Computed values

Ga$_{6}$N$_{2}$As$_{3}$Sb (P3m1, #156) / PET-MAD-S 1.6 (machine-learned potential) / minimum optical phonon frequency ω$_{min}$ at the Γ point (imaginary modes negative) 36.30 cm^-1
gallium(II) sulfide, nanosheet / DFT-PBE / minimum optical phonon frequency ω$_{min}$ at the Γ point (imaginary modes negative) 68.35 cm^-1
Fe$_{2}$Ru$_{3}$Ni$_{3}$ (Pmmm, #47), -2.4% uniaxial strain parallel to [010] / PET-OMat-S (machine-learned potential) / V/N 12.1 Å³ per atom
white tin (tin) / GFN1-xTB (tight binding) / V/N 22.2 Å³ per atom; vs experimental value: volume = 27.05 Å³/atom (diffraction)